PdAu12Ag3 (space group P4/mmm), neutral Au(Ag) center (site 2 of 2), 32-atom cell
functional: HSE06
density of states within about 0.4 eV of the Fermi energy: 0.252 states/eV per atom

Ni3Fe (space group P4/mmm), (110) surface, 3.5 Å film
functional: HSE12s
remark: doubtful
WF: 4.31 eV

B-Ta2O5 (space group C2/c)
functional: GGA-PBEsol
a: 12.84 Å
cell parameter along the b axis: 4.872 Å
length of lattice vector c: 5.528 Å
theoretical density: 8.737 g/cc
mean distance to the closest neighbouring atom: 1.899 Å
angle between the a and c axes of the conventional cell: 103.7 deg
experiment: a = 12.785, b = 4.854, c = 5.528 Å (X-ray powder diffraction, on the paper's own axes); Ta2O5 (α (tetragonal)): density = 8.37 g/cm³ (296 K)

Pb8Se3Te2S3 (space group P2/m)
functional: HSE12
median optical transition energy: 3.136 eV